DFT results

[r²SCAN] WC-type NbN, -0.5% uniaxial strain parallel to [0001]: cell volume per atom = 10.8 Å3/atom; vs experimental value: unstrained NbN (P-6m2): volume 10.44 Å³/atom (diffraction)
[GGA-PBEsol] Si4GeSn3 (Cm, monoclinic): cell volume per atom = 25.3 Å3/atom
[GGA-PBEsol] TiFeO4 (C222), +1.5% uniaxial strain along [110], other dimensions held: ⟨d_NN⟩ = 1.894 Å, minimum first-shell coordination distance d_min of Ti = 1.923 Å, maximum first-shell Ti–neighbour separation r_max = 1.986 Å
[GFN1-xTB (tight binding)] SiC (P63mc, hexagonal), (0001) biaxial strain, ε = -0.8%: strain energy E_s = 2.244 meV per atom, avg. in-plane stress (+ = tension) = -4.040 GPa
[GGA-PBEsol] In4GaP5 (Imm2), +3% uniaxial strain along [001]: cell volume per atom = 24.5 Å3/atom
[PBE0@PBE] ZrI4 (C2/c, monoclinic), (001) biaxial strain, ε = -2.25%: theoretical lowest direct band-gap energy E_dir = 3.458 eV
[vdW-DF-cx] Fe3TiO6 (R3, rhombohedral): magnetic moment per atom = 0.40 μB per atom
[LDA] Zr2BiKO6 (I-42m, tetragonal), external pressure of 4.5 GPa: unit-cell edge length a = 5.585 Å, unit cell dimension c = 8.280 Å, crystal density = 6.771 g/cc, ⟨d_NN⟩ = 2.154 Å, mean Bi-site bond distance (CN = 4) = 2.340 Å